## trigonal KNaTa₂S₄ (P3̄m1), temperature: 300
Boltzmann equation in PET-MAD, on a structure that the potential relaxed and DFT didn't results
off-diagonal fraction κOD/κL at 300 K (phonon Boltzmann transport, MLFF): 1 %
relative contribution of four-phonon processes to the scattering of heat-carrying modes at 300 K, from the Boltzmann transport equation with a machine-learned potential: 14 %
mean free path above which phonons carry half of the heat at 300 K (Boltzmann transport, machine-learned potential): 54.6 nm

## monoclinic K₃Li₃Bi₂ (P2₁/m), temperature: 300
Boltzmann equation in PET-MAD, on a structure that the potential relaxed and DFT didn't results
off-diagonal fraction κOD/κL at 300 K (phonon Boltzmann transport, MLFF): 14 %
relative contribution of four-phonon processes to the scattering of heat-carrying modes at 300 K, from the Boltzmann transport equation with a machine-learned potential: 12 %
mean free path above which phonons carry half of the heat at 300 K (Boltzmann transport, machine-learned potential): 10.5 nm

## La2CuSBr5 (Cm), temperature: 300
Boltzmann equation in PET-MAD, on a structure that the potential relaxed and DFT didn't results
off-diagonal fraction κOD/κL at 300 K (phonon Boltzmann transport, MLFF): 9 %
relative contribution of four-phonon processes to the scattering of heat-carrying modes at 300 K, from the Boltzmann transport equation with a machine-learned potential: 7 %
mean free path above which phonons carry half of the heat at 300 K (Boltzmann transport, machine-learned potential): 19.4 nm

## tetragonal K₂SnTe₅ (I4/mcm), temperature: 300
Boltzmann equation in PET-MAD, on a structure that the potential relaxed and DFT didn't results
off-diagonal fraction κOD/κL at 300 K (phonon Boltzmann transport, MLFF): 19 %
relative contribution of four-phonon processes to the scattering of heat-carrying modes at 300 K, from the Boltzmann transport equation with a machine-learned potential: 12 %
mean free path above which phonons carry half of the heat at 300 K (Boltzmann transport, machine-learned potential): 10.3 nm

## NaAgMgTe2 (P3m1), temperature: 300
Boltzmann equation in PET-MAD, on a structure that the potential relaxed and DFT didn't results
off-diagonal fraction κOD/κL at 300 K (phonon Boltzmann transport, MLFF): 7 %
relative contribution of four-phonon processes to the scattering of heat-carrying modes at 300 K, from the Boltzmann transport equation with a machine-learned potential: 17 %
mean free path above which phonons carry half of the heat at 300 K (Boltzmann transport, machine-learned potential): 8.9 nm

## rhombohedral Li₂BeBrCl₃ (R3̄), temperature: 300
Boltzmann equation in PET-MAD, on a structure that the potential relaxed and DFT didn't results
off-diagonal fraction κOD/κL at 300 K (phonon Boltzmann transport, MLFF): 55 %
relative contribution of four-phonon processes to the scattering of heat-carrying modes at 300 K, from the Boltzmann transport equation with a machine-learned potential: 20 %
mean free path above which phonons carry half of the heat at 300 K (Boltzmann transport, machine-learned potential): 3.3 nm

## trigonal KNiIO₆ (potassium nickel(IV) periodate) (P312), temperature: 300
Boltzmann equation in PET-MAD, on a structure that the potential relaxed and DFT didn't results
off-diagonal fraction κOD/κL at 300 K (phonon Boltzmann transport, MLFF): 2 %
relative contribution of four-phonon processes to the scattering of heat-carrying modes at 300 K, from the Boltzmann transport equation with a machine-learned potential: 7 %
mean free path above which phonons carry half of the heat at 300 K (Boltzmann transport, machine-learned potential): 26.0 nm

## hexagonal RbBaYF₆ (P6̄), temperature: 300
Boltzmann equation in PET-MAD, on a structure that the potential relaxed and DFT didn't results
off-diagonal fraction κOD/κL at 300 K (phonon Boltzmann transport, MLFF): 15 %
relative contribution of four-phonon processes to the scattering of heat-carrying modes at 300 K, from the Boltzmann transport equation with a machine-learned potential: 10 %
mean free path above which phonons carry half of the heat at 300 K (Boltzmann transport, machine-learned potential): 8.9 nm

## monoclinic La₂NBr₃ (C2/c), temperature: 300
Boltzmann equation in PET-MAD, on a structure that the potential relaxed and DFT didn't results
off-diagonal fraction κOD/κL at 300 K (phonon Boltzmann transport, MLFF): 27 %
relative contribution of four-phonon processes to the scattering of heat-carrying modes at 300 K, from the Boltzmann transport equation with a machine-learned potential: 11 %
mean free path above which phonons carry half of the heat at 300 K (Boltzmann transport, machine-learned potential): 1.6 nm

## orthorhombic AgInHfS₄ (Imma), temperature: 300
Boltzmann equation in PET-MAD, on a structure that the potential relaxed and DFT didn't results
off-diagonal fraction κOD/κL at 300 K (phonon Boltzmann transport, MLFF): 15 %
relative contribution of four-phonon processes to the scattering of heat-carrying modes at 300 K, from the Boltzmann transport equation with a machine-learned potential: 11 %
mean free path above which phonons carry half of the heat at 300 K (Boltzmann transport, machine-learned potential): 18.9 nm

## orthorhombic AlTaO₄ (aluminum tantalate) (Pbcn), temperature: 300
Boltzmann equation in PET-MAD, on a structure that the potential relaxed and DFT didn't results
off-diagonal fraction κOD/κL at 300 K (phonon Boltzmann transport, MLFF): 6 %
relative contribution of four-phonon processes to the scattering of heat-carrying modes at 300 K, from the Boltzmann transport equation with a machine-learned potential: 4 %
mean free path above which phonons carry half of the heat at 300 K (Boltzmann transport, machine-learned potential): 38.4 nm
lattice thermal conductivity along the a axis at 300 K from the Boltzmann transport equation with a machine learning interatomic potential: 13.47 W/m·K
lattice thermal conductivity along the b axis at 300 K from the Boltzmann transport equation with a machine-learning potential: 7.32 W/m·K
c-axis phonon thermal conductivity κph at T = 300 K (Boltzmann transport equation, MLFF): 11.67 W/m·K
experimental value: AlTaO4 (C2/m): thermal conductivity = 3.9 W/(m K) (polycrystal, 94.5% dense, 298 K, laser flash with DSC heat capacity)

## rhombohedral CsRb₂Li₃Sb₂ (R3̄m), temperature: 300
Boltzmann equation in PET-OMat, on a structure that the potential relaxed and DFT didn't results
off-diagonal fraction κOD/κL at 300 K (phonon Boltzmann transport, MLFF): 24 %
relative contribution of four-phonon processes to the scattering of heat-carrying modes at 300 K, from the Boltzmann transport equation with a machine-learned potential: 22 %
mean free path above which phonons carry half of the heat at 300 K (Boltzmann transport, machine-learned potential): 1.6 nm